crystal	space group	system	theory	volume [Å³/atom]	experiment
NbMoSe₃Te	No. 156	under biaxial strain of -3% in the (0001) plane	rev-vdW-DF2	22	-
arsenic trifluoride	No. 33	pressure: 3 GPa	rVV10	13	-
SrCuBr4	I4/mcm	-	HSEsol	29	-
FrRbK2OBr2	I4mm	-	SCAN+rVV10	34	-
NiCu₂Al	No. 216	-	HSE12s	12	-
CdHgS2	P-4m2	4 + 4 superlattice	PET-MAD-S 1.6 (machine-learned potential)	26	-
CdHf₃N₄	No. 221	-	r2SCAN	12	-
sulphur dioxide	No. 19	pressure: 8 GPa	r2SCAN+D3(BJ)	13	SO2 (Aea2) at ambient pressure: volume = 18.45 Å³/atom (143 K, diffraction)
BaZnGa	No. 187	-	rSCAN	29	-
ScInAl2N4	R-3m	-1.2% biaxial strain in the (0001) plane	LDA	10	-
Cd5Se3Te2	R3m	+1.5% uniaxial strain along [0001]	PBEsol	31	-
NiSn₂	No. 225	-	MACE-MPA-0 (machine-learned potential)	21	-
ordered Ge₁.₅Si₁.₅C	No. 25	pressure: 1.5 GPa	r2SCAN	16	-
Ta₃Ir	No. 223	-	optB88-vdW	17	-
BeAlB	No. 216	-	r2SCAN+SOC	10	-
RuCu	No. 123	-	LDA	12	-